Calculated properties

Compound & Space group & System & Functional & Remark & Result & experiment \\
\hline
monoclinic SiAs & C2/m & Ge on As's site, site 4i at 0.33 0 0.33 & DD-RSH-CAM & - & transition level ε(-1/0) measured from the VBM 0.32 eV; transition level ε(-1/0) measured down from the CBM 1.26 eV & - \\
HgBeTe2 & I-42d & missing Hg atom (VHg) & hybrid DFT (HSE06) & further charges may be stable & transition level ε(0/+2) measured from the VBM 0.05 eV; transition level ε(0/+2) measured down from the CBM 1.86 eV & - \\
Ta3W & Immm & neutral missing Ta atom (VTa), Wyckoff 4j, x = 0.5, y = 0, z = 0.26, tantalum-rich growth & DFT (r2SCAN) & ends as W on Ta's site, 3.3 Å from a vacancy of W & ΔM_net 0.0 μ_B & - \\
Li5ReO6 & C2/m & O self-interstitial (O_{i}) & r²SCAN with HSE06 band edges & - & number of singly occupied orbitals in the +4 charge state 2 & - \\
ordered GeTe0.5Se0.5 & R-3m & CB electrons & HSE06 + spin-orbit coupling & - & Seebeck coefficient α for a doping density of 1e+18/cm³ at 600 K -520 μV K⁻¹; Seebeck coefficient α for a doping density of 1e+19/cm³ at 600 K -433 μV K⁻¹; Seebeck coefficient α for a doping density of 1e+20/cm³ at 600 K -270 μV K⁻¹; Seebeck coefficient α for a doping density of 1e+21/cm³ at 600 K -148 μV K⁻¹ & - \\
cadmium sulphide & P63mc & CB electrons & HSE06 + spin-orbit coupling & - & Seebeck coefficient α for a doping density of 1e+20/cm³ at 300 K -27 μV K⁻¹ & - \\
fcc Au(100) on top of hexagonal MoN(10-10) & - & - & r²SCAN+rVV10 & the work of separation and contact potential missed their lab checks & Φ(film) − Φ(substrate) 0.32 eV & - \\
KAgF5 & C2/m & - & DFT (r2SCAN) & - & VLT (10 nm film) 80 % & - \\
hafnium pyrovanadate & Pa-3 & vanadium-on-Hf antisite, under the most favorable growth conditions for the defect & r²SCAN with HSE06 band edges & - & formation energy E_f of the defect with charge +1 for a Fermi level at the top of the valence band -2.04 eV; formation energy E_f of the defect with charge 0 for a Fermi level at the top of the valence band 0.43 eV; formation energy E_f of the defect with charge -1 for a Fermi level at the top of the valence band 3.49 eV; formation energy E_f of the defect with charge -2 for a Fermi level at the top of the valence band 7.35 eV & - \\
Zr2Ir2Sn & P4/mbm & 193Ir Mössbauer spectroscopy & DFT (r2SCAN) & - & quadrupole splitting (QS) at the Ir site 2.74 mm/s; electric field gradient Vzz at Ir 15.4 ×10²¹ V/m²; Ir quadrupolar asymmetry parameter ηQ 0.99 & - \\
BaMn2P2 & I4/mmm & - & DFT (r2SCAN) & - & Néel temperature TN 382 K; TMF 1070 K; total magnon bandwidth W_mag 131 meV; slowest spin-wave velocity vsw 30 km s⁻¹ & Néel temperature = 795 K (by magnetic susceptibility, on a single crystal) \\
Rh5AuIn4 & P4/mmm & 197Au Mössbauer spectroscopy & DFT (r2SCAN) & - & quadrupole splitting (QS) at the Au site 0.13 mm/s; electric field gradient Vzz at Au 1.19 ×10²¹ V/m²; Au quadrupolar asymmetry parameter ηQ 0.00 & - \\